Computed values

| formula | space group | case | theory | result | lab value |
|---|---|---|---|---|---|
| InSb₂Se | - | 2D sheet | mBEEF | density of states within about 0.2 eV of the Fermi level 0.577 states/eV per atom | - |
| In₃Ir₂ | P3̄m1, trigonal | - | optB88-vdW | density of states within about 0.4 eV of the Fermi level 0.572 states/eV per atom | - |
| Cr3Si-type Nb₃Sb | - | - | PBEsol | formation energy -0.34 eV per atom | - |
| CCa₆Mg₂N | P4/mmm, tetragonal | m/n superlattice, m = 1, n = 1 | LAK | density of states within about 0.4 eV of the Fermi level 0.809 states/eV per atom | - |
| CGaScY₂ | P4/mmm, tetragonal | - | PBEsol | formation energy -0.57 eV per atom | - |
| ordered RbIn₀.₅Ga₀.₅AsH | P3m1, trigonal | m/n superlattice, m = 2, n = 2 | PBEsol | formation energy -0.33 eV per atom | - |
| CoFeNiPt | Pmm2, orthorhombic | m/n superlattice, m = 1, n = 1 | LDA (VWN) | magnetic moment 1.34 μB per atom | Fe0.25Co0.25Ni0.25Pt0.25 (alloy, Fm-3m): saturation moment per atom = 1.456 μB (50 K, isothermal magnetization curve) |
| CuInPdZr | P4₂/mmc, tetragonal | - | MACE-MPA-0 (machine-learned potential) | elastic constant C44 72.06 GPa; Poisson's ratio (Hill average) 0.332; longitudinal speed of sound in a polycrystal 4.582 km/s; transverse speed of sound in a polycrystal 2.298 km/s; elastic Debye temperature 295.1 K | - |